Calculated properties

We ran vdW-DF-cx on MgCu2-type GdAl2 and found that its m_spin(Gd) is 7.15 μB.

When SeCl4 (C2/c) is measured, the volume is 27.18 Å³/atom (diffraction). When SeCl4 in C2/c is calculated with BLYP (remark: it relaxed far from the starting structure), the atomic volume is 117.4 Å³/atom.

Experiment gives CsH (Fm-3m) a band gap of 4.4 eV (at zero pressure). When rock salt CsH in Fm-3m is calculated with vdW-DF2, the theoretical band gap is 2.34 eV.

Experimentally, MgAg (Pm-3m) has a C44 of 51.7 GPa (beta', single crystal, 77 K). We ran HSE06+D3 on β′-MgAg and found that its stiffness matrix element C33 is 100 GPa, its stiffness matrix element C44 is 64.2 GPa and its stiffness matrix element C66 is 64.2 GPa.

We ran B3LYP on honeycomb Na2IrO3 and found that its net magnetization is 0.17 Bohr magnetons per atom.

As measured, GaN (P63mc) has a volume of 11.52 Å³/atom (diffraction). When wurtzite GaN in P63mc (on the r2SCAN structure) is calculated with AFQMC (remark: in a supercell of 12 atoms, carried to the infinite crystal by the RPA), the atomic volume is 11.4 Å³/atom.

Experiment gives LiNbO3 (R3c) a smallest direct gap of 4.0 eV (single crystal, 298 K, direct transition). When ferroelectric LiNbO3 in R3c is calculated with r²SCAN, the theoretical direct gap Eg^dir is 4.07 eV.

Experiment gives CaI2 (P-3m1) a band gap of 6.0 eV. When CaI2 in P-3m1 (on the r2SCAN+rVV10 structure) is calculated with PBE0, the theoretical band gap is 5.26 eV.

Experiment gives Bi2Hg3S2Cl8 (C2/m) a volume of 26.40 Å³/atom (293 K, diffraction). We ran r²SCAN on Bi2Hg3S2Cl8 in C2/m and found that its atomic volume is 27.4 Å³/atom.

In experiments on Zr3Al (Pm-3m), the volume is 21.18 Å³/atom (diffraction). When Zr3Al in Pm-3m is calculated with vdW-DF2, the atomic volume is 22.1 Å³/atom.

We ran rev-vdW-DF2 on LaOs4Sb12 in Im-3 and found that its atomic volume is 24.3 Å³/atom.

Measurements on Cs2NaFeCl6 (Fm-3m) find a band gap of 2.07 eV. We ran r2SCAN+D4 on double perovskite Cs2NaFeCl6 in Fm-3m and found that its theoretical direct gap Eg^dir is 1.67 eV.

When Li2SiO3 (Cmc21) is measured, the volume is 9.84 Å³/atom (diffraction). When Li2SiO3 in Cmc21 is calculated with B3LYP, the atomic volume is 10.0 Å³/atom.

Experimentally, Ni2MnIn (Fm-3m) has a saturation moment per atom of 1.1 μB. We ran rVV10 on Ni2MnIn in Fm-3m and found that its net magnetization is 1.04 Bohr magnetons per atom.

As measured, MgTi2O5 (Cmcm) has a Young's modulus of 250 GPa (298 K). We ran rev-vdW-DF2 on karrooite (MgTi2O5) in Cmcm and found that its isotropic modulus of rigidity is 73.2 GPa, its Young's modulus (isotropic average) is 192 GPa, its aggregate Poisson's ratio is 0.309, its stiffness matrix element C11 is 312 GPa, its stiffness matrix element C12 is 150 GPa and its stiffness matrix element C13 is 106 GPa.

Measurements on VB2 (P6/mmm) find a = 2.994, c = 3.048 Å (C32, B-rich). We ran r2SCAN+D4 on AlB2-type VB2 and found that its a is 2.977 Å and its lattice parameter c is 2.996 Å.